First-principles data

Experiment gives BiCuS2 (Pnma) a volume of 21.85 Å³/atom (diffraction). When BiCuS2 (P3m1, No. 156) is calculated with r²SCAN, the volume is 22 Å³/atom.
When GeAs2O7 (P-1) is calculated with r2SCAN+rVV10, the incompressibility is 74 GPa.
We ran r²SCAN on BiCeHf6O32Si8 (Cm, No. 8) and found that its ΔEf is -3.2 eV/atom.
We ran r2SCAN+rVV10 on the (105) face of BiCe2O6 (I4/mmm, No. 139) and found that its specific surface energy is 1.1 J m⁻².
We ran r²SCAN on SrMg2As2 (P63/mmc) and found that its ΔEf is -1.1 eV/atom.
Experimentally, CuO (monoclinic, C2/c) has a density of 6.4 g/cm³ (298 K). We ran r2SCAN+U+rVV10 on CuO (P-1, No. 2) and found that its density is 6.47 g/cm³ and its formation energy with respect to competing phases is 19 meV per atom.
We ran r2SCAN+rVV10 on the (001) face of Al2CsSbTe2 (P4_2/mmc, No. 131) (atoms: as cut) and found that its ionization potential (semilocal DFT) is 0.98 eV and its electron affinity (semilocal DFT) is -0.35 eV.
When B2CaHfO6 (R-3, No. 148) is calculated with HSE06, the computed direct gap Eg^dir is 6.98 eV and the computed band gap with SOC is 6.97 eV.
When LiAc2AgO4 (P4/mmm) is calculated with r²SCAN, the optical dielectric constant calculated with r2SCAN is 4.93.
When ordered Mg0.75Cd0.25O (Cmmm, No. 65) is calculated with r²SCAN, the magnetic moment is 0.0 Bohr magnetons per atom.
When Mg5Zn4O9 (C2/m) is calculated with r²SCAN, the volume is 9 Å³/atom.
Experimentally, TaSe2 (P63/mmc) has a work function of 5.5 eV (film, 4 layers, in-situ ultraviolet photoemission). We ran r2SCAN+rVV10 on the (0001) surface of TaSe2 (P-62c) and found that its electron work function is 5.5 eV.